DFT results

N$_{2}$OSiTi (space group I4mm); AM05; calculated lowest direct band-gap energy E$_{dir}$ 2.014 eV
O$_{6}$SeSr$_{3}$ (space group R$\bar{3}$), on the lattice of Ba3SeO6; r2SCAN; calculated lowest direct band-gap energy E$_{dir}$ 2.668 eV
GeS$_{4}$Sb$_{2}$ (space group R$\bar{3}$m), -3% biaxial strain in the (0001) plane, other dimensions held; rVV10; calculated lowest direct band-gap energy E$_{dir}$ 0.343 eV
wurtzite BN, -1.2% uniaxial strain along [1-100]; HSE06; calculated lowest direct band-gap energy E$_{dir}$ 9.941 eV; vs experimental value: BN (hexagonal (layered), P63/mmc): smallest direct gap 6.42 eV (film, 300 K, photocurrent excitation spectroscopy)
Ga$_{5}$P$_{3}$Sb$_{2}$ (space group R3m); HSE06; calculated lowest direct band-gap energy E$_{dir}$ 0.364 eV
BiCd$_{2}$ClI$_{2}$Mg (space group Pm); HSE06; calculated lowest direct band-gap energy E$_{dir}$ 0.662 eV; reciprocal of the direction-averaged inverse hole effective mass 0.211 m_0
Ga$_{5}$P$_{2}$Sb$_{3}$ (space group I$\bar{4}$m2), on the lattice of Al5P2Sb3; HSE06; calculated lowest direct band-gap energy E$_{dir}$ 0.772 eV; vs experimental value: GaP0.40Sb0.60 (alloy, zinc blende, F-43m): band gap 1.04 eV (film, 300 K, spectroscopic ellipsometry)
RbYTe2 (space group P63/mmc); rSCAN; calculated lowest direct band-gap energy E$_{dir}$ 2.469 eV
OSe$_{2}$Sr$_{3}$ (space group P$\bar{3}$m1); LDA; calculated lowest direct band-gap energy E$_{dir}$ 2.185 eV
Cs2NaIrCl6 (space group Fm-3m), -0.8% uniaxial strain along [110]; r²SCAN+D3(BJ); calculated lowest direct band-gap energy E$_{dir}$ 1.937 eV
Sc2S3 (space group R-3); HSE12+SOC; calculated lowest direct band-gap energy E$_{dir}$ 3.163 eV; vs experimental value: Sc2S3 (Fddd): optical gap 2.53 eV (at an unstated temperature, by diffuse reflectance, on a powder)
Li4HgP2 (space group R-3m); evGW0@r²SCAN; calculated lowest direct band-gap energy E$_{dir}$ 2.547 eV
InNaSe$_{2}$ (space group R$\bar{3}$m); HSE06@PBE; calculated lowest direct band-gap energy E$_{dir}$ 2.067 eV
Br$_{6}$KNaSr$_{2}$ (space group R3); rMGGAC; calculated lowest direct band-gap energy E$_{dir}$ 6.056 eV
LaCuOS (space group P4/nmm); GW (G0W0 from HSE06); calculated lowest direct band-gap energy E$_{dir}$ 3.060 eV; vs experimental value: band gap 3.1 eV (298 K)
Ag2ZnGeS4 (space group Pc), on the lattice of Ag2ZnSiS4; HSE06; calculated lowest direct band-gap energy E$_{dir}$ 2.373 eV; vs experimental value: unstrained Ag2ZnGeS4 (tetragonal, I-42m): band gap 2.5 eV
MgSSeZn (space group R3m), +3% biaxial strain in the (10-10) plane, other dimensions held; HSEsol; calculated lowest direct band-gap energy E$_{dir}$ 2.298 eV
MoN$_{2}$Zn (space group P6$_{3}$/mmc); mTASK; calculated lowest direct band-gap energy E$_{dir}$ 1.941 eV
hexagonal Li3P (space group P63/mmc), at 12 GPa; GW (G0W0 from PBEsol); calculated lowest direct band-gap energy E$_{dir}$ 2.812 eV
CdMg$_{3}$S$_{2}$Te$_{3}$Zn (space group Cm), -2.4% biaxial strain in the (001) plane, other dimensions held; TASK; calculated lowest direct band-gap energy E$_{dir}$ 2.858 eV
NaPZn (space group P6$_{3}$/mmc); SCAN0; calculated lowest direct band-gap energy E$_{dir}$ 2.926 eV
2H-AlCuO$_{2}$; DSH; calculated lowest direct band-gap energy E$_{dir}$ 5.047 eV
AsCo$_{2}$SbTe$_{2}$ (space group P2$_{1}$); HSE06; calculated lowest direct band-gap energy E$_{dir}$ 0.969 eV
Rb$_{3}$SbTe$_{3}$ (space group R3m), on the lattice of Cs3SbTe3; HSE06; calculated lowest direct band-gap energy E$_{dir}$ 1.995 eV
Cl$_{4}$PbSn (space group P$\bar{1}$); HSE06; calculated lowest direct band-gap energy E$_{dir}$ 3.959 eV
cubic BaF$_{2}$ (space group Fm$\bar{3}$m), +1.6% biaxial strain in the (110) plane, other dimensions held; r2SCAN; calculated lowest direct band-gap energy E$_{dir}$ 7.356 eV; vs experimental value: unstrained BaF2 (fluorite, Fm-3m): smallest direct gap 11.0 eV (single crystal, Γ15-Γ1 interband transition, above exciton peak, reflection spectra)
In$_{3}$Na$_{3}$S$_{5}$Se (space group P31m), at 1 GPa; evGW0@r²SCAN; calculated lowest direct band-gap energy E$_{dir}$ 3.343 eV
Al$_{2}$BGaP$_{4}$ (space group Pmm2); PBEsol; calculated lowest direct band-gap energy E$_{dir}$ 0.783 eV
InKRb2Br4 (space group P2/m); GLLB-SC; calculated lowest direct band-gap energy E$_{dir}$ 5.353 eV
Ag$_{2}$GaLuSe$_{2}$Te$_{2}$ (space group C2); HSE06; calculated lowest direct band-gap energy E$_{dir}$ 1.987 eV
S$_{2}$Zr (space group R$\bar{3}$m); MS0; calculated lowest direct band-gap energy E$_{dir}$ 1.887 eV
Au$_{2}$GeHgSSe$_{2}$Te (space group P1); r2SCAN (remark: doubtful: it relaxed to a cell whose proportions differ from the given one's by over 8%); calculated lowest direct band-gap energy E$_{dir}$ 1.127 eV